antifluorite Na2Te, pressure: 2 GPa | DFT-PBEsol | lattice parameter a: 7.057 angstrom | calculated density: 3.281 g/cm^3 | average nearest-neighbor distance ⟨d_NN⟩: 3.056 angstrom | minimum first-shell distance around Te: 3.056 angstrom | distance from Te to its farthest first-shell neighbor: 3.056 angstrom | volume strain ε_V: -7.961 % [experiment: Na2Te (antifluorite, Fm-3m) at ambient pressure: a = 7.314 Å; Na2Te (fluorite, Fm-3m) at ambient pressure: density 2.93 g/cm³ (X-ray)]
AlBAs2 (P-4m2) | DFT-PBEsol | lattice parameter a: 3.647 angstrom | unit-cell edge length c: 5.422 angstrom | calculated density: 4.319 g/cm^3 | average nearest-neighbor distance ⟨d_NN⟩: 2.216 angstrom | minimum first-shell distance around Al: 2.404 angstrom | distance from Al to its farthest first-shell neighbor: 2.404 angstrom
MoP (P-6m2), at 4 GPa | DFT-PBEsol | lattice parameter a: 3.186 angstrom | unit-cell edge length c: 3.161 angstrom | calculated density: 7.583 g/cm^3 | average nearest-neighbor distance ⟨d_NN⟩: 2.425 angstrom | minimum first-shell distance around Mo: 2.425 angstrom | distance from Mo to its farthest first-shell neighbor: 2.425 angstrom [experiment: MoP (P-6m2) at ambient pressure: density 7.5 g/cm³; MoP (hexagonal, P-6m2) at ambient pressure: a = 3.222, c = 3.191 Å]
NaMgAs (P4/nmm), -1% biaxial strain in the (001) plane | DFT-PBEsol | lattice parameter a: 4.332 angstrom | unit-cell edge length c: 7.161 angstrom | calculated density: 3.020 g/cm^3 | average nearest-neighbor distance ⟨d_NN⟩: 2.774 angstrom | minimum first-shell distance around Na: 2.969 angstrom | distance from Na to its farthest first-shell neighbor: 3.615 angstrom [experiment: unstrained NaMgAs (P4/nmm): a = 4.422 Å]
Hf2Pd (I4/mmm), +0.5% biaxial strain in the (001) plane | DFT-PBEsol | lattice parameter a: 3.275 angstrom | unit-cell edge length c: 10.56 angstrom | calculated density: 13.58 g/cm^3 | average nearest-neighbor distance ⟨d_NN⟩: 2.854 angstrom | minimum first-shell distance around Pd: 2.854 angstrom | distance from Pd to its farthest first-shell neighbor: 2.854 angstrom [experiment: unstrained Hf2Pd (C11b, I4/mmm): a = 3.251, c = 11.061 Å]
rhombohedral Al4C3, +1% biaxial strain parallel to (0001) | DFT-PBEsol | lattice parameter a: 3.371 angstrom | unit-cell edge length c: 24.91 angstrom | calculated density: 2.926 g/cm^3 | average nearest-neighbor distance ⟨d_NN⟩: 1.972 angstrom | minimum first-shell distance around Al: 1.919 angstrom | distance from Al to its farthest first-shell neighbor: 2.184 angstrom [experiment: unstrained Al4C3 (D7_1, R-3m): a = 3.338, c = 25.117 Å; unstrained Al4C3 (hexagonal, R-3m): density 2.95 g/cm³ (298 K)]
tetragonal YC2 (I4/mmm) | DFT-r2SCAN | lattice parameter a: 3.676 angstrom | unit-cell edge length c: 6.185 angstrom | calculated density: 4.488 g/cm^3 | average nearest-neighbor distance ⟨d_NN⟩: 1.677 angstrom [experiment: a = 3.664, c = 6.169 Å (diffraction), density 4.58 g/cm³ (X-ray density)]
merenskyite (PdTe2), -2.4% biaxial strain parallel to (0001) | DFT-PBEsol | lattice parameter a: 3.943 angstrom | unit-cell edge length c: 5.224 angstrom | calculated density: 8.538 g/cm^3 | average nearest-neighbor distance ⟨d_NN⟩: 2.680 angstrom | minimum first-shell distance around Te: 2.680 angstrom | distance from Te to its farthest first-shell neighbor: 2.680 angstrom [experiment: unstrained PdTe2 (Cd(OH)2 type, P-3m1): a = 4.037, c = 5.126 Å (293 K, X-ray powder diffraction); unstrained PdTe2 (CdI2 type, P-3m1): density 8.29 g/cm³ (polycrystal)]